First-principles data

Calculations on tetragonal scandium hafnium antimonide ScHfSb in #139 with r²SCAN yield an average volume per atom of 22.7 A^3/atom.

With HSE06+D3, we obtain for rhombohedral HfGeO$_{3}$ in #148 an average volume per atom of 15.1 A^3/atom.

Calculations on cubic La-Y-Mg compound LaYMg$_{4}$ in #216 with r²SCAN yield an average volume per atom of 27.0 A^3/atom.

With r²SCAN, we obtain for orthorhombic rhodium indium silicide Rh$_{2}$InSi in #59 an average volume per atom of 16.4 A^3/atom.

Calculations on rhombohedral strontium bismuth telluride SrBi$_{2}$Te$_{4}$ in #166 with vdW-DF3-opt2 yield an average volume per atom of 35.4 A^3/atom.

With r²SCAN, we obtain for Er4O4S3 in Amm2 an average volume per atom of 16.3 A^3/atom.

With rev-vdW-DF2, we obtain for tetragonal Ga$_{2}$TeS$_{2}$ in #109 an average volume per atom of 25.7 A^3/atom.

Calculations on orthorhombic Mg$_{2}$InAsN$_{4}$ in #31 with HSE yield an average volume per atom of 12.7 A^3/atom.

Calculations on triclinic PtTeCl$_{2}$ in #2 with r2SCAN+rVV10 yield an average volume per atom of 24.5 A^3/atom.

Calculations on tetragonal scandium oxide Sc$_{2}$O in #141 with GGA-PBEsol yield an average volume per atom of 15.1 A^3/atom.

Calculations on monoclinic yttrium ruthenium oxide Y$_{2}$RuO$_{6}$ in #14 with r²SCAN yield an average volume per atom of 12.8 A^3/atom.

Calculations on rhombohedral calcium tin antimonide CaSn$_{2}$Sb$_{2}$ in #166 with r2SCAN+rVV10 yield an average volume per atom of 30.4 A^3/atom.

Calculations on cubic zinc manganese chromium sulfide ZnMnCr$_{4}$S$_{8}$ in #216 with r²SCAN yield an average volume per atom of 18.1 A^3/atom.

Calculations on orthorhombic strontium molybdenum oxide Sr$_{3}$MoO$_{6}$ in #36 (without spin polarization) with r²SCAN yield an average volume per atom of 18.2 A^3/atom.

Experiment gives AgAsS2 (R-3) a volume of 21.44 Å³/atom (diffraction). With HSE06+D3, we obtain for orthorhombic AgAsS$_{2}$ in #62 an average volume per atom of 20.5 A^3/atom.

Calculations on monoclinic Ag$_{2}$In$_{2}$Te$_{3}$Se in #5 with r2SCAN+rVV10 yield an average volume per atom of 32.0 A^3/atom.

With r²SCAN, we obtain for cubic Cr-Ru compound Cr$_{2}$Ru in #227 an average volume per atom of 12.1 A^3/atom.

With r²SCAN, we obtain for monoclinic platinum tin oxide PtSnO$_{4}$ in #10 an average volume per atom of 11.5 A^3/atom.

Experiment gives Bi2WO6 (C2/m) a volume of 14.40 Å³/atom (diffraction). Calculations on monoclinic bismuth tungsten oxide Bi$_{2}$WO$_{6}$ in #12 with HSE yield an average volume per atom of 13.8 A^3/atom.

Calculations on orthorhombic Sc$_{4}$SiS$_{2}$ in #36 with r²SCAN yield an average volume per atom of 19.4 A^3/atom.

In the lab, Bi2TeSe2 (R-3m) shows a volume of 29.43 Å³/atom (diffraction). Calculations on skippenite (Bi$_{2}$TeSe$_{2}$) with r2SCAN+D4 yield an average volume per atom of 31.2 A^3/atom.

With r2SCAN+rVV10, we obtain for Ra3SbO in Pm-3m an average volume per atom of 34.2 A^3/atom.

Calculations on W7MoSe16 in P-6m2 with r2SCAN+rVV10 yield an average volume per atom of 20.7 A^3/atom.

Calculations on tetragonal sodium lanthanum telluride NaLa$_{5}$Te$_{8}$ in #82 with HSE yield an average volume per atom of 32.3 A^3/atom.

Calculations on orthorhombic Lu-Pt-Ga compound Lu$_{3}$Pt$_{2}$Ga$_{9}$ in #71 with r²SCAN yield an average volume per atom of 17.7 A^3/atom.

With r2SCAN+rVV10, we obtain for monoclinic Zr$_{2}$(AsO$_{4}$)$_{2}$(SO$_{4}$) in #7 an average volume per atom of 15.2 A^3/atom.

With r2SCAN+rVV10, we obtain for monoclinic AcSeBr in #14 an average volume per atom of 35.5 A^3/atom.

With HSE, we obtain for tetragonal barium magnesium gallium nitride BaMg$_{2}$Ga$_{2}$N$_{4}$ in #83 an average volume per atom of 13.3 A^3/atom.

Calculations on tetragonal Ga$_{4}$SnSb$_{2}$Te in #82 with r2SCAN+rVV10 yield an average volume per atom of 29.0 A^3/atom.

With r²SCAN, we obtain for monoclinic magnesium chromium selenide MgCr$_{2}$Se$_{4}$ in #12 an average volume per atom of 20.9 A^3/atom.

Experimentally, CrBO3 (R-3c) has a volume of 8.59 Å³/atom (diffraction). With r²SCAN, we obtain for calcite-type CrBO$_{3}$ an average volume per atom of 8.6 A^3/atom.

With r²SCAN, we obtain for LuMgPb in I4/mmm an average volume per atom of 25.2 A^3/atom.